When 121Sb Mössbauer spectroscopy of ordered Rb0.5Li0.5SbSe2 (Cmcm, no. 63) is calculated with r2SCAN+rVV10, the chemical isomer shift of antimony with respect to InSb is -7.47 mm/s, the eQV_zz(Sb) is -0.68 mm/s, the Vzz at the Sb nucleus is 1.54 ×10²¹ V/m² and the asymmetry parameter of the electric field gradient at Sb is 0.78.

We ran r2SCAN on BaMg3GeN4 (Cm) and found that its me*[010] is 0.23 mₑ, its me* (9° from a*) is 0.60 mₑ and its electron effective mass in a direction tilted 9 degrees from the c axis is 1.3 mₑ.

We ran r2SCAN+rVV10 on C14H12CdN4OS2 (C2/c, no. 15) and found that its average QTAIM atomic volume of Cd is 15.6 Å³, its average QTAIM atomic volume of C is 10.7 Å³, its average QTAIM atomic volume of O is 13.9 Å³, its average QTAIM atomic volume of N is 16.4 Å³, its average QTAIM atomic volume of H is 5.5 Å³ and its average QTAIM atomic volume of S is 29.3 Å³.

We ran r2SCAN on CeNi3In6 (Pmmn) and found that its cerium 5d density of states at the Fermi energy per eV per cerium atom is 0.62, its cerium 4f density of states at the Fermi energy per eV per cerium atom is 0.53, its nickel 3d density of states at the Fermi energy per eV per nickel atom is 0.46, its indium 5s density of states at the Fermi energy per eV per indium atom is 0.050 and its indium 5p density of states at the Fermi energy per eV per indium atom is 0.24.

We ran r2SCAN on TiFeRh4Zn2 (P4/mmm) and found that its resistivity–mean free path product along the worst axis is 34.5 ×10⁻¹⁶ Ω m² and its current spin polarisation P is 25 %.

We ran r2SCAN on intermetallic Hf2RuPdBi2 (I-42d, no. 122) and found that its elastic constant C11 is 197 GPa, its elastic constant C12 is 95.3 GPa, its elastic constant C13 is 95.9 GPa, its elastic constant C33 is 201 GPa, its elastic constant C44 is 53.3 GPa and its elastic constant C66 is 51.6 GPa.

When K3LiPa3Se8 (R-3m) is calculated with r2SCAN+rVV10, the magnitude of the Pa spin magnetic moment with spin-orbit coupling is 0.79 Bohr magnetons and the total spin mag. moment incl. SO coupling is 2.71 μB per formula unit.

When Ba3Lu2O5S (P4/mmm, no. 123) is calculated with HSE06, the calculated smallest valence-to-conduction band separation at the same k-point is 3.94 eV and the bandgap calculated with spin–orbit coupling (SOC) is 3.90 eV.

When Sr5MnFe4O10 (strontium manganese iron oxide) (Fmmm, no. 69) is calculated with r2SCAN+U, the electron effective mass m* is 0.37 mₑ.

We ran r2SCAN+rVV10 shifted to the HSE06 gap on (NO2)BF4 (P21/c, no. 14) and found that its refractive index n at 50° from [100] (λ = 589 nm) is 1.35, its RI at 589 nm (along b) is 1.40 and its refractive index (589 nm, 37° from c) is 1.65.

When Ba3B2Se6 (C2/m) is calculated with r2SCAN+rVV10, the bulk modulus is 30 GPa.

When intermetallic Cr3NiRh6 (P21/m, no. 11) is calculated with r2SCAN, the mean atomic volume is 13.2 Å3/atom.

When intermetallic Mg3In2Ga2 (P-1, no. 2) is calculated with r2SCAN, the Fermi-level density of states is 0.35 per eV per atom.

When C24H32N6NiO12 (P-1, no. 2) is calculated with HSE06, the calculated smallest valence-to-conduction band separation at the same k-point is 4.15 eV.

We ran r2SCAN+rVV10 on Ba3EuI8 (barium europium iodide) (I4/mmm, no. 139) and found that its density-of-states mass of conduction electrons is 0.34 mₑ, its effective conduction band density of states (300 K) is 4.9e+18 cm^-3, its energy distance to the next-lowest conduction band with the same spin orientation is 0.35 eV, its opposite-spin CB edge relative to the overall CB minimum is 0.15 eV, its DOS effective mass m*_DOS (holes) is 13 mₑ and its effective density of states for holes at T = 300 K is 1.2e+21 cm^-3.

We ran r2SCAN + spin-orbit coupling on CuCoPdO4 (copper cobalt palladium oxide) (Imma, no. 74) and found that its valence-band split-off energy is 0.11 eV, its VB spin splitting is 0.00 meV, its valence-band spin-splitting coefficient α is 0.00 eV Å, its CB spin splitting is 0.00 meV and its SOC-induced spin-splitting parameter α (conduction band) is 0.00 eV Å.

When Ca2Fe3Sb(PO4)6 (R3) is calculated with HSE06, the calculated smallest valence-to-conduction band separation at the same k-point is 3.94 eV and the bandgap calculated with spin–orbit coupling (SOC) is 3.91 eV.

We ran r2SCAN on intermetallic Ta2CoAu (P4mm, no. 99) and found that its shear modulus is 74.9 GPa, its Young's modulus E is 201 GPa, its Poisson ratio (ν) is 0.35, its density is 16.1 g/cm^3, its bulk modulus is 217 GPa and its universal anisotropy factor AU is 2.0.

We ran r2SCAN+rVV10 on intermetallic Ba4RuCuZn2 (P-6m2, no. 187) and found that its number of electrons in occupied 3d states per Zn atom is 10 and its zinc 3d band centre (filled states only, Fermi level at zero) is -7.18 eV.

We ran r2SCAN+rVV10 shifted to the HSE06 gap on Cs2RbH3 (I4/mmm) and found that its photon energy at which the direct absorption coefficient reaches 1 μm⁻¹ is 3.36 eV, its calculated offset of the absorption onset above the band gap is 0.00 eV, its photon energy at which the direct absorption coefficient reaches 10 μm⁻¹ is 3.91 eV, its direct optical absorption coefficient α at λ = 589 nm is 0.00 per μm and its η_max of an ideal 0.5 μm thick solar cell (direct transitions only) is 1.9 %.

When intermetallic CoCu2Al8 (C2/m, no. 12) is calculated with r2SCAN, the absorption cross section per unit volume of a small sphere in water from 400 to 700 nm is 9.5 μm²/μm³ and the absorption cross section per unit volume of a small sphere in water from 700 to 1350 nm is 3.0 μm²/μm³.

When Ba2ZnAs2 (barium zinc arsenide) (Ibam, no. 72) is calculated with r2SCAN+rVV10, the mean atomic volume is 30.2 Å3/atom. In experiments on it, the volume is 30.14 Å³/atom (200 K, diffraction).

When intermetallic BaCa2LaRu (P4/mmm, no. 123) is calculated with r2SCAN, the number of electrons in occupied 5p states per Ba atom is 6.0, the barium 5p band centre (filled states only, Fermi level at zero) is -14.60 eV, the number of electrons in occupied 5d states per La atom is 2.5, the lanthanum 5d band centre (filled states only, Fermi level at zero) is -1.56 eV, the number of electrons in occupied 4f states per La atom is 0.2 and the lanthanum 4f band centre (filled states only, Fermi level at zero) is -1.40 eV.

We ran r2SCAN+rVV10 on CH6GeI3N3 (P21/c) and found that its mean atomic volume is 18.1 Å3/atom. In experiments on it, the volume is 18.71 Å³/atom (293 K, diffraction).